Computed values

compound  symmetry  system  functional  remark  result  measured
SiGe7  P-43m  -  GFN1-xTB (tight binding)  -  calculated band gap 0.18 eV  -
ordered Cd0.5Zn0.5SnO2  P4mm, No. 99  -  rVV10  -  formation energy -1.23 eV per atom  -
In2CO  P3m1, No. 156  -  SevenNet-l3i5 (machine-learned potential)  -  volume 16.8 Å³ per atom  -
Mg4Zn3O7  Imm2, No. 44  -  MACE-MPA-0+D3(BJ) (machine-learned potential)  without LO-TO splitting  highest zone-center phonon 573 cm⁻¹  -
cubic BaF2  -  -3% biaxial (110) strain at constant perpendicular cell length  MACE-MPA-0 (machine-learned potential)  -  energy relative to the unstrained cell 15.59 meV/atom; mean in-plane stress, positive in tension -4.221 GPa  -
NiO2  -  two-dimensional structure  SCAN  without LO-TO splitting  highest zone-center phonon 704 cm⁻¹  -
Zr2Ag  I4/mmm, No. 139  1.5 GPa  SCAN  -  calculated band gap 0.00 eV  -
CdSeO4  Cmcm, No. 63  ε_[100] = +2.25%, uniaxial  PBE+D3  -  electron effective mass 0.35 electron masses  -
Cr5Te8  C2/m, No. 12  -  LDA  -  spin polarisation near the Fermi level 15.06 %; largest spin moment on one atom 2.607 μB  -
WCr3O8  Cmmm, No. 65  -1.6% isotropic strain within the (001) plane  PBEsol  -  volume 9.8 Å³ per atom  -
Ga2NSb  P3m1, No. 156  -  LAK  -  volume 20.3 Å³ per atom  -
CoNi3SiGe3  Pm, No. 6  applied [100]–[010] shear of +6.75%  r²SCAN  -  density of states within about 0.2 eV of the Fermi level 0.290 states/eV per atom; energy relative to the unstrained cell 23.29 meV/atom; shear stress 8.578 GPa  -
ordered In0.25Ga0.75P0.75As0.25  Cm, No. 8  -2% isotropic strain within the (001) plane  PBEsol  -  hole mass (harmonic mean over directions) 0.165 m_e; energy relative to the unstrained cell 8.069 meV/atom; mean in-plane stress, positive in tension -2.913 GPa  -
Fe7NiB4  Amm2, No. 38  -  PBEsol  -  density of states within about 0.4 eV of the Fermi level 0.784 states/eV per atom; spin polarisation near the Fermi level -19.26 %; largest spin moment on one atom 2.054 μB  -
Hf4S5Se3  -  sheet  PBEsol  doubtful  calculated smallest direct gap 0.838 eV  -
GeSi2O6  C222, No. 21  +2% isotropic strain within the (100) plane  HSE06@PBE  -  calculated smallest direct gap 6.166 eV  -
ordered Hf0.5Zr0.25Ti0.25S2  P-42m, No. 111  7.5 GPa  PBE  -  volume 18.8 Å³ per atom  -
Li2CdMn3O8  R-3m, No. 166  -  PBE  -  magnetic moment 0.64 μB per atom  -
SrHF  F-43m, No. 216  -0.75% isotropic strain within the (001) plane  LAK  -  volume 16.4 Å³ per atom  -
HfSiO4  R-3m  -  r²SCAN  -  volume 9.2 Å³ per atom  HfSiO4 (I41/amd): volume = 10.73 Å³/atom (diffraction)
Ga2Al2SbPAs2  C2  -  GFN1-xTB (tight binding)  -  energy relative to the Fmm2 order 5.391 meV/atom  -
W2Ta  Fmmm, No. 69  using the W2Mo cell parameters  PBEsol  -  mean distance to the nearest neighbour 2.697 Å; mean distance from the Ta site to its 8 nearest neighbours 2.738 Å  -
Zr3S2Se4  P-3m1, No. 164  -  LDA  doubtful: the gap is so narrow that the bands may be inverted  electron effective mass 0.46 electron masses  -
AgZn3  P-6m2, No. 187  +2.4% isotropic strain within the (0001) plane  optB88-vdW  -  volume 16.4 Å³ per atom  -